Calculated properties

orthorhombic vanadium(III) oxybromide (VOBr) (space group Pmmn); r2SCAN+U+rVV10; computed Eg^dir: 1.51 eV
cubic CaGd₂O₄ (space group Fd3̄m); r2SCAN; computed Eg^dir: 4.38 eV
BiSbTe2S (space group R3m); r2SCAN+rVV10; computed Eg^dir: 0.46 eV; computed SOC-corrected band gap: 0.08 eV
monoclinic SnGeS₃ (space group P2₁/c); r2SCAN+rVV10; computed Eg^dir: 1.85 eV; computed SOC-corrected band gap: 1.64 eV; vs experimental value: band gap = 2.23 eV
WMo2Te2Se4 (space group P3m1); r2SCAN+rVV10; computed Eg^dir: 0.69 eV; computed SOC-corrected band gap: 0.57 eV
Sr2CdAs2 (space group Cmc21); r2SCAN+rVV10; computed Eg^dir: 0.98 eV
monoclinic In₂Sn₃S₇ (space group P2₁/m); r2SCAN; computed Eg^dir: 0.72 eV; computed SOC-corrected band gap: 0.69 eV
monoclinic chromium metaphosphate (CrP₃O₉) (space group Cc); r2SCAN+U; computed Eg^dir: 3.64 eV